fluorite-type platinum dialuminide (space group Fm-3m, no. 225) (1.5 GPa) was studied in r2SCAN meta-GGA (remark: without LO-TO splitting), where its highest Γ-point phonon frequency equals 303 1/cm.
C11b Ti2Pd ((001) biaxial strain, ε = +0.75%) was studied in MACE-MPA-0 (machine-learned potential), where its mean atomic volume equals 16.1 Å3/atom. Measurements on unstrained Ti2Pd (I4/mmm) find a volume of 16.00 Å³/atom (diffraction).
Within DFT (PBEsol), HfNiGe (space group F-43m, no. 216) (remark: doubtful) is found to have an average high-frequency dielectric constant of 19.66, a Tr(κL)/3 at 300 K of 19.68 W/(m K), an average κL at 300 K (isotopically pure) of 20.50 W/(m K) and an orientationally averaged refractive index in the long-wavelength limit of 4.434.
Within DFT (PBEsol), AlCoCu2 (space group P4mm, no. 99) is found to have a compression modulus of 173 GPa.
Within HSE06 hybrid DFT, Al2AsSb (space group P-4m2) (-0.75% biaxial strain in the (001) plane) is found to have a theoretical energy band gap of 1.33 eV.
Within r2SCAN+D4, ordered K0.75Na1.25S (space group P-43m, no. 215) (remark: doubtful: it includes the strain energy of another functional's geometry) is found to have a mixing energy relative to Na2S and K2S in the Fm-3m structure of 61.31 meV/atom.
Within PET-OMAD-S (machine-learned potential), B2 PdBe (space group Pm-3m) is found to have a compression modulus of 174 GPa.
defect chalcopyrite HgAl2Te4 was studied in DFT (PBEsol) (remark: without LO-TO splitting), where its highest Γ-point phonon frequency equals 327 1/cm.
NaRhO2 (space group R-3m, no. 166) (constrained to the NaCoO2 lattice) was studied in DFT (PBEsol), where its theoretical energy band gap equals 1.39 eV. Experimentally, unstrained NaRhO2 (R-3m) has a band gap of 1.8 eV (298 K, UV-vis diffuse reflectance).
Within WC, W4Nb (space group R-3m, no. 166) is found to have an electronic density of states near the Fermi level (within about 0.2 eV) of 0.393 states/eV per atom.
ordered In0.5Al0.5N (space group P3m1, no. 156) was studied in HSEsol, where its theoretical direct gap Eg,dir equals 1.697 eV. Experimentally, In0.5Al0.5N (alloy, wurtzite, P63mc) has an optical gap of 2.56 eV (film, sputtered on sapphire, degenerate n-type 10^20-10^21 cm-3, Burstein-Moss shifted).
Within PET-OMat-S (machine-learned potential), GaAlAs2 (space group P-4m2) (on the lattice of GaAlP2) is found to have a single-crystal elastic constant C44 of 51.91 GPa, an isotropic Poisson ratio (VRH) of 0.341, a longitudinal wave velocity of the polycrystalline aggregate of 5.681 km s⁻¹, a vt (polycrystal) of 2.789 km s⁻¹ and a θD from elastic constants of 338.7 K.
Within PBE+D3(BJ), zinc silicon nitride (space group R3m, no. 160) ((0001) biaxial strain, ε = +0.75%) is found to have a hole eff. mass (directional harmonic avg.) of 0.560 m₀, an arithmetic mean of the Voigt and Reuss shear moduli of 89.64 GPa, a polycrystalline Young's modulus (Hill) of 228.8 GPa, a single-crystal elastic constant C11 of 312.0 GPa and a single-crystal elastic constant C12 of 107.8 GPa.
defect chalcopyrite cadmium gallium telluride (space group I-4, no. 82) was studied in PET-OMAD-S (machine-learned potential) (remark: without LO-TO splitting), where its highest Γ-point phonon frequency equals 216 1/cm. Experimentally, it has a highest zone-centre phonon of 234 cm⁻¹ (Raman scattering).
potassium sulfide (space group Fm-3m, no. 225) (4 GPa) was studied in DFT (PBEsol), where its unit-cell parameter a equals 6.974 Å, its density equals 2.159 g/cm³, its mean NN distance equals 3.020 Å, its shortest K–neighbor distance in the first coordination shell equals 3.020 Å, its largest K–ligand distance in the first coordination shell equals 3.020 Å and its (V − V0)/V0 equals -13.19 %. In experiments on K2S (anti-fluorite, Fm-3m) at ambient pressure, a = 7.406 Å (298 K). In experiments on K2S (cubic, Fm-3m) at ambient pressure, the density is 1.74 g/cm³ (298 K).
Within DFT (PBEsol), Sr2PdSe3 (space group Immm, no. 71) is found to have a mean atomic volume of 26.3 Å3/atom.
Pd (space group Fm-3m) (+1.5% biaxial strain in the (001) plane) was studied in PET-MAD-S 1.6 (machine-learned potential), where its mean atomic volume equals 15.0 Å3/atom. Measurements on unstrained Pd (Fm-3m) find a volume of 14.71 Å³/atom (diffraction).
L12 lanthanum tristannide (space group Pm-3m, no. 221) (constrained to the LaPb3 lattice) was studied in DFT (PBE), where its electronic density of states near the Fermi level (within about 0.2 eV) equals 0.678 states/eV per atom.
Li8TeO3 (space group Pm-3m, no. 221) was studied in DFT (PBEsol), where its static dielectric constant ε0 equals 93.6.
W3Ag (space group Pm-3m) was studied in r2SCAN meta-GGA, where its frequency of the lowest Γ-point optical mode (negative values denote imaginary frequencies) equals 137.2 1/cm, its λe-ph equals 0.458 and its electron mean free path at 300 K equals 7.279 nm.
antifluorite lithium telluride (space group Fm-3m, no. 225) was studied in DFT (PBEsol) (remark: without LO-TO splitting), where its highest Γ-point phonon frequency equals 307 1/cm.
hexagonal close-packed zinc was studied in DFT (PBEsol), where its mean atomic volume equals 13.9 Å3/atom. As measured, Zn (P63/mmc) has a volume of 15.21 Å³/atom (diffraction).
Within DFT (PBEsol), YScIn2N4 (space group R-3m, no. 166) (remark: doubtful) is found to have a me* of 0.20 m₀.
Within PBE+D3, wurtzite gallium nitride (space group P6_3mc, no. 186) ((11-20) biaxial strain, ε = -1.6%) is found to have an E_strain of 7.085 meV/atom and an average in-plane stress (tensile positive) of -6.061 GPa.